Calculated properties

A sheet of SnCd2Br6 (space group C2/m, #12) (2-layer stack) was studied in rVV10, where its ionization potential (IP) equals 6.47 eV. TiCaF6 (100) (space group C2/m, #12) (thickness t = 4.1 Å) was studied in r2SCAN+rVV10, where its ionization potential (IP) equals 9.42 eV. ordered AlP0.8Sb0.2 (100) (space group I-4, #82) (thickness t = 13.3 Å) was studied in r²SCAN, where its ionization potential (IP) equals 5.08 eV. Within HSE, CuMg4O5 (110) (space group I4/mmm, #139) (thickness t = 6.3 Å) is found to have an ionization potential (IP) of 4.23 eV. CuSrSF (100) (space group P4/nmm, #129) (thickness t = 5.8 Å) was studied in r²SCAN, where its ionization potential (IP) equals 3.39 eV. The (11-20) surface of YTlSeTe (space group P-6m2) (10.5 Å film) was studied in r2SCAN+rVV10, where its ionization potential (IP) equals 4.57 eV. Hg2CdS2Se (010) (space group Cmc2_1, #36) (thickness t = 10.9 Å) was studied in N12-SX, where its ionization potential (IP) equals 5.91 eV. A sheet of ZrS2 (space group R-3m) (2 layers) was studied in MS2, where its ionization potential (IP) equals 6.71 eV. Experimentally, ZrS2 (P-3m1) has an ionisation energy of 6.9 eV (single crystal, (001) face, photoemission threshold). Within HSE, the (001) surface of Ni2PtF8 (space group C2/m) (8.3 Å film) (remark: not the ground state) is found to have an ionization potential (IP) of 9.03 eV. Within GGA-PBEsol, the (11-20) surface of CdZn4S2Se3 (space group R3m) (6.0 Å film) is found to have an ionization potential (IP) of 5.78 eV. Pb2SrCs2Se4 (010) (space group C2/m, #12) (thickness t = 8.6 Å) was studied in HSE03, where its ionization potential (IP) equals 4.59 eV. LiHTe (110) (space group Pmc2_1, #26) (thickness t = 11.2 Å) was studied in GGA-PBEsol, where its ionization potential (IP) equals 4.97 eV. Within SOGGA, the (10-10) surface of SrNiO3 (space group P63mc) (9.3 Å film) is found to have an ionization potential (IP) of 3.97 eV. RuO3 (11-20) (space group P6_322, #182) (thickness t = 4.7 Å) was studied in HSE12, where its ionization potential (IP) equals 7.24 eV. Within TASK, ordered Sr0.5Ca0.5O (110) (space group P4/mmm, #123) (thickness t = 22.3 Å) is found to have an ionization potential (IP) of 3.30 eV. LuHOSe (010) (space group P2_1/m, #11) (thickness t = 5.8 Å) was studied in HSE, where its ionization potential (IP) equals 5.38 eV. Y2MgGeO6 (11-20) (space group R-3, #148) (thickness t = 5.4 Å) was studied in r2SCAN+rVV10, where its ionization potential (IP) equals 6.53 eV. Within HISS, SnCsS3 (110) (space group P-1, #2) (thickness t = 10.8 Å) is found to have an ionization potential (IP) of 6.27 eV. Within HSE12, a sheet of Pb2Bi2S5 (space group P-3m1) (2 layers) is found to have an ionization potential (IP) of 6.55 eV. Within rMS-RPBEl, Ge-III (100) (H-terminated 8.9 Å slab) is found to have an ionization potential (IP) of 4.89 eV. Ag3AsSe4 (100) (space group Pmn2_1, #31) (thickness t = 8.0 Å) was studied in r²SCAN, where its ionization potential (IP) equals 5.13 eV. A sheet of In2Bi2Sb2Te9 (space group C2/m, #12) (layer number N = 1) was studied in LDA, where its ionization potential (IP) equals 5.34 eV. SrRbSb (100) (space group P4/nmm, #129) (thickness t = 14.0 Å) was studied in GGA-PBEsol, where its ionization potential (IP) equals 3.25 eV. Within r2SCAN+D3(BJ)-ATM, the (100) surface of Zr2TiO6 (space group P42/mnm) (9.5 Å film) is found to have an ionization potential (IP) of 7.83 eV. Within r²SCAN, a sheet of AsSeCl (space group C2/m) (1 layer) is found to have an ionization potential (IP) of 6.19 eV. A sheet of Bi2O2ClBr (space group P4mm, #99) (layer number N = 1) was studied in r2SCAN+D3(BJ), where its ionization potential (IP) equals 7.59 eV. Within GGA-PBEsol, TaInO3 (110) (space group C2/m, #12) (thickness t = 12.5 Å) is found to have an ionization potential (IP) of 5.68 eV. Ag2BaSiSe2Te2 (100) (space group C2, #5) (thickness t = 3.7 Å) was studied in HSE, where its ionization potential (IP) equals 5.81 eV. Within GGA-PBEsol, the (11-20) surface of FrLuS2 (space group P63/mmc) (7.9 Å film) is found to have an ionization potential (IP) of 4.15 eV. Zn6Se5Te (10-10) (space group P31m, #157) (thickness t = 18.1 Å) was studied in GGA-PBEsol, where its ionization potential (IP) equals 5.50 eV. CuSrAs (11-20) (space group P-6m2, #187) (thickness t = 8.3 Å) was studied in r²SCAN, where its ionization potential (IP) equals 3.34 eV. Within optB88-vdW, a (010) film of KCNS (about 13 Å thick, with O for the outermost S) is found to have an ionization potential (IP) of 5.86 eV.